DFT results

When In3Al2PSb4 (space group C2) (-3% biaxial strain in the (001) plane) is calculated with HSE06, the lattice constant a is 13.46 Å, the lattice constant b is 6.063 Å, the lattice constant c is 9.911 Å, the density is 5.189 g/cm³, the mean distance to the nearest neighbour is 2.557 Å and the shortest distance from Sb to its first shell of neighbours is 2.638 Å.
As measured, TiS2 (P-3m1) has a density of 3.22 g/cm³ (approximate). We ran rev-vdW-DF2 on TiS2 (space group C2/m) and found that its lattice constant a is 5.865 Å, its lattice constant b is 3.385 Å, its lattice constant c is 11.73 Å, its density is 3.240 g/cm³, its mean distance to the nearest neighbour is 2.419 Å and its β of the conventional cell is 99.73 °.
When Pt5Se6Te4 (space group P-3m1) (+1.5% axial strain in the [1-100] direction) is calculated with r2SCAN+D3(BJ), the lattice constant a is 3.910 Å, the lattice constant c is 25.40 Å, the density is 9.771 g/cm³, the mean distance to the nearest neighbour is 2.589 Å, the shortest distance from Se to its first shell of neighbours is 2.546 Å and the longest distance from Se to its first shell of neighbours is 2.595 Å.
In experiments on C6H2Br2N2O (P212121), a = 4.098, b = 6.553, c = 26.857 Å (200 K, diffraction, on the paper's own axes). When C6H2Br2N2O (space group P2_12_12_1) is calculated with HSE06+D3, the lattice constant a is 4.302 Å, the lattice constant b is 6.619 Å, the lattice constant c is 26.99 Å, the density is 2.402 g/cm³, the mean distance to the nearest neighbour is 1.337 Å and the shortest distance from C to its first shell of neighbours is 1.082 Å.
Experiment gives unstrained TiSi (orthorhombic, Pnma) a density of 4.34 g/cm³ (printed as specific gravity). We ran r2SCAN on TiSi (space group Cmmm) (+1% uniaxial strain along [001]) and found that its lattice constant a is 3.642 Å, its lattice constant b is 4.119 Å, its lattice constant c is 3.843 Å, its density is 4.374 g/cm³, its mean distance to the nearest neighbour is 2.647 Å and its shortest distance from Si to its first shell of neighbours is 2.647 Å.
We ran r2SCAN on GaInCu2Te4 (space group Fmm2) and found that its lattice constant a is 8.683 Å, its lattice constant b is 8.689 Å, its lattice constant c is 12.21 Å, its density is 5.928 g/cm³ and its mean distance to the nearest neighbour is 2.618 Å.
We ran PBEsol on Fe4USi4 (space group I4/m) (remark: not the ground state) and found that its lattice constant a is 7.564 Å, its lattice constant c is 4.132 Å, its density is 8.060 g/cm³, its mean distance to the nearest neighbour is 2.319 Å and its longest distance from U to its first shell of neighbours is 3.145 Å.
Experiment gives Cd (hcp, P63/mmc) at ambient pressure a density of 8.64 g/cm³ (293 K). Experiment gives Cd (hexagonal close-packed, P63/mmc) at ambient pressure a = 2.979, c = 5.617 Å. We ran r2SCAN on hcp Cd (space group P6_3/mmc) (under 3 GPa) (remark: doubtful: the k-mesh, or the interpolation on it, may be too coarse) and found that its lattice constant a is 2.998 Å, its lattice constant c is 5.278 Å, its density is 9.090 g/cm³, its mean distance to the nearest neighbour is 2.998 Å, its shortest distance from Cd to its first shell of neighbours is 2.998 Å and its longest distance from Cd to its first shell of neighbours is 3.156 Å.
Experimentally, SnCu3 (Pmmn) has a = 4.32, b = 5.49, c = 4.74 Å (diffraction, on the paper's own axes) and a density of 8.9 g/cm³ (orthorhombic Cu3Ti type). We ran r2SCAN on epsilon-SnCu3 (space group Pmmn) and found that its lattice constant a is 4.282 Å, its lattice constant b is 5.474 Å, its lattice constant c is 4.800 Å, its density is 9.130 g/cm³, its mean distance to the nearest neighbour is 2.612 Å and its shortest distance from Cu to its first shell of neighbours is 2.581 Å.
When Ga3MoZr4 (space group I4/mcm) is calculated with r2SCAN, the lattice constant a is 10.67 Å, the lattice constant c is 5.271 Å, the density is 7.421 g/cm³, the mean distance to the nearest neighbour is 2.751 Å, the shortest distance from Ga to its first shell of neighbours is 2.636 Å and the longest distance from Ga to its first shell of neighbours is 3.049 Å.
We ran r2SCAN+rVV10 on WMoTi4Se2Te10 (space group Cm) (-3% axial strain in the [010] direction) and found that its lattice constant a is 14.03 Å, its lattice constant b is 10.58 Å, its lattice constant c is 6.345 Å, its density is 6.823 g/cm³, its mean distance to the nearest neighbour is 2.646 Å and its shortest distance from Te to its first shell of neighbours is 2.721 Å.
We ran r2SCAN on Sn2Pb5Se2Te5 (space group R3m) (under 3 GPa) and found that its lattice constant a is 4.430 Å, its lattice constant c is 75.89 Å, its density is 7.993 g/cm³, its mean distance to the nearest neighbour is 3.102 Å, its shortest distance from Sn to its first shell of neighbours is 2.996 Å and its longest distance from Sn to its first shell of neighbours is 3.124 Å.
As measured, O (R-3m) has a = 3.307, c = 11.256 Å (β, rhombohedral, 28 K, hexagonal axes). When β-O is calculated with r2SCAN+D3(BJ) (remark: doubtful), the lattice constant a is 5.227 Å, the lattice constant c is 4.132 Å and the mean distance to the nearest neighbour is 1.222 Å.
When RuLiO3 (space group P2_1/m) is calculated with r2SCAN, the lattice constant a is 5.400 Å, the lattice constant b is 3.014 Å, the lattice constant c is 7.121 Å, the density is 4.501 g/cm³, the mean distance to the nearest neighbour is 1.880 Å and the β of the conventional cell is 96.74 °.
Experimentally, unstrained UCs2O4 (I4/mmm) has a density of 6.57 g/cm³ (ceramic, 298 K, theoretical density from X-ray lattice parameters, hot-pressed sample, powder XRD). We ran HSE06 on UCs2O4 (space group Cmmm) (+3% axial strain in the [100] direction) and found that its lattice constant a is 9.587 Å, its lattice constant b is 11.12 Å, its lattice constant c is 3.572 Å, its density is 4.950 g/cm³, its mean distance to the nearest neighbour is 2.292 Å and its shortest distance from Cs to its first shell of neighbours is 2.985 Å.
When Bi2Pb7 (space group P-31m) (biaxially strained by -2.4% in the (0001) plane) is calculated with r2SCAN (remark: doubtful: the k-mesh, or the interpolation on it, may be too coarse), the lattice constant a is 6.057 Å, the lattice constant c is 8.673 Å, the mean distance to the nearest neighbour is 3.493 Å, the shortest distance from Pb to its first shell of neighbours is 3.491 Å and the longest distance from Pb to its first shell of neighbours is 3.539 Å.